GaSb-I was studied in vdW-DF-cx, where its volume equals 29.5 Å³ per atom.
monoclinic Ti2Cl3I2Br (Pm) was studied in PBE+D3(BJ), where its volume equals 28.5 Å³ per atom.
As measured, CuSe2 (Pnnm) has a volume of 19.43 Å³/atom (diffraction). pyrite-type CuSe2 was studied in PBEsol, where its volume equals 18.3 Å³ per atom.
Experiment gives Au (P63/mmc) a volume of 17.77 Å³/atom (diffraction). Within PBE, hcp Au is found to have a volume of 18.0 Å³ per atom.
Rb2CaHfSe4 (C2/m) was studied in PBEsol, where its volume equals 28.4 Å³ per atom.
Within SevenNet-l3i5 (machine-learned potential), orthorhombic ordered Hf0.5Ti0.5S2 (P2_12_12) is found to have a volume of 20.6 Å³ per atom.
In experiments on MoTe2 (P63/mmc), the volume is 24.96 Å³/atom (diffraction). β-MoTe2 was studied in PBE+D3(BJ), where its volume equals 24.2 Å³ per atom.
Within r²SCAN, YScN2 (P4/mmm) is found to have a volume of 13.2 Å³ per atom.
Experimentally, BeO (P63mc) has a volume of 6.90 Å³/atom (diffraction). wurtzite BeO (P63mc) was studied in PET-OMat-S (machine-learned potential), where its volume equals 7.1 Å³ per atom.
ZrSi2N4 (Pm) was studied in MACE-MPA-0+D3(BJ) (machine-learned potential), where its volume equals 11.9 Å³ per atom.
Within PBEsol, orthorhombic CuInSnO4 (Imma) is found to have a volume of 12.7 Å³ per atom.
Within PET-MAD-S 1.6 (machine-learned potential), InGaAl2N4 (P3m1) is found to have a volume of 11.9 Å³ per atom.
Within MACE-MPA-0 (machine-learned potential), orthorhombic ordered NbAl0.5Ga2.5 (Cmmm) is found to have a volume of 15.7 Å³ per atom.
Within PBEsol, cubic TaRu3 (Pm-3m) is found to have a volume of 14.3 Å³ per atom.
Within r²SCAN, hexagonal ordered Sn0.5Ge0.5 (P6_3mc) is found to have a volume of 28.7 Å³ per atom.
Within PET-MAD-S 1.6 (machine-learned potential), orthorhombic ZnSiN2 (Pna21) is found to have a volume of 10.3 Å³ per atom.
In the lab, Bi2Pd (I4/mmm) shows a volume of 24.46 Å³/atom (diffraction). Within PET-OMat-S (machine-learned potential), beta-Bi2Pd is found to have a volume of 25.7 Å³ per atom.
tetragonal MnFeNi2Pt4 (I4/mmm) was studied in PET-OMat-S (machine-learned potential), where its volume equals 13.8 Å³ per atom.
Within LDA, monoclinic V2RuIrO8 (P2/m) is found to have a volume of 9.8 Å³ per atom.
Within PBEsol, tetragonal Rb2CdI4 (I4/mmm) is found to have a volume of 44.4 Å³ per atom.
Within PET-OMat-S (machine-learned potential), rhombohedral CdHgSSe (R3m) is found to have a volume of 28.4 Å³ per atom.
Experimentally, AlSb (F-43m) has a volume of 28.86 Å³/atom (diffraction). zinc blende AlSb was studied in PBE+D4, where its volume equals 29.1 Å³ per atom.
GaB5N5As (P1) was studied in r²SCAN+D3(BJ)-ATM, where its volume equals 12.4 Å³ per atom.
triclinic Rb4B4Se5S7 (P1) was studied in r²SCAN, where its volume equals 25.3 Å³ per atom.
Within PBEsol, Ti2Pt2AlAs (Pmn21) is found to have a volume of 15.4 Å³ per atom.
Experimentally, Pt (Fm-3m) has a volume of 15.08 Å³/atom (diffraction). Within PBEsol, face-centered cubic Pt is found to have a volume of 15.0 Å³ per atom.
Within PBEsol, tetragonal ordered Mg0.5Zn0.5O (P4/mmm) is found to have a volume of 9.6 Å³ per atom.
orthorhombic Fe2PtPd (Pmmm) was studied in PBEsol, where its volume equals 13.3 Å³ per atom.
When In6WO12 (R-3) is measured, the volume is 12.19 Å³/atom (diffraction). rhombohedral In6WO12 (R-3) was studied in MACE-MPA-0 (machine-learned potential), where its volume equals 12.9 Å³ per atom.
Within PET-MAD-S 1.6 (machine-learned potential), CuPt-ordered InGaSb2 (R3m) is found to have a volume of 32.0 Å³ per atom.
tetragonal ordered Zr0.5Ti0.5O2 (I4_1/a) was studied in SevenNet-0 (machine-learned potential), where its volume equals 11.0 Å³ per atom.
In experiments on Li3As (P63/mmc), the volume is 16.27 Å³/atom (diffraction). cubic Li3As (Pm-3m) was studied in PBEsol, where its volume equals 15.2 Å³ per atom.